We ran r2SCAN on V4Zn2O (space group P4/mmm) and found that its shear modulus μ is 63 GPa and its Young's modulus of elasticity is 161 GPa.

We ran r2SCAN+rVV10 on MgVO2 (space group P-3m1) and found that its maximum local magnetic moment is 2.09 Bohr magnetons, its magnetisation μ$_{0M}$ is 0.00 T and its magnetic energy difference ΔE = E$_{other}$ − E$_{FM}$ (lowest-energy other order) is -405 meV per magnetic atom.

When ZnAl2Te4 (space group Cmc21) is calculated with r2SCAN, the crystallographic density D$_{x}$ is 4.81 g/cm^3, the formation energy with respect to competing phases is 9 meV/atom and the E$_{coh}$ is 3.10 eV atom⁻¹. Experimentally, ZnAl2Te4 (defect chalcopyrite (uncertain), I-4) has a density of 4.95 g/cm³.

We ran r2SCAN on CrB4 (space group Pnnm) and found that its shear modulus μ is 281 GPa and its Young's modulus of elasticity is 632 GPa.

When PdMnRb$_{2}$Br$_{6}$ (space group #127) is calculated with r2SCAN+U+rVV10, the net magnetization is 0.0 μB/atom.

When Co$_{2}$LiNaO$_{4}$ (space group #194) is calculated with r2SCAN+rVV10, the crystallographic density D$_{x}$ is 5.15 g/cm^3, the formation energy with respect to competing phases is 10 meV/atom and the E$_{coh}$ is 4.72 eV atom⁻¹.

When NaPb2O4 (space group Fd-3m) is calculated with r2SCAN, the crystallographic density D$_{x}$ is 7.31 g/cm^3, the formation energy with respect to competing phases is 76 meV/atom, the E$_{coh}$ is 3.75 eV atom⁻¹ and the total density of states (TDOS) at E$_{F}$ is 0.05 per eV per atom.

We ran r2SCAN+rVV10 on TlSbSe$_{2}$ (space group #2) and found that its atomic volume is 29 Å3/atom. Experiment gives TlSbSe2 (Cmmm) a volume of 28.21 Å³/atom (diffraction).

When Os2SbAsTe2 (space group P-1) is calculated with r2SCAN, the atomic volume is 21 Å3/atom.

We ran r2SCAN+rVV10 on AuScSi (space group #216) and found that its crystallographic density D$_{x}$ is 7.75 g/cm^3 and its E$_{coh}$ is 5.01 eV atom⁻¹.

We ran HSE06 on WLaBaLiO$_{6}$ (space group #1) and found that its net magnetization is 0.0 μB/atom.

We ran r2SCAN on LuCa$_{2}$TlO$_{5}$ (space group #12) and found that its net magnetization is 0.0 μB/atom.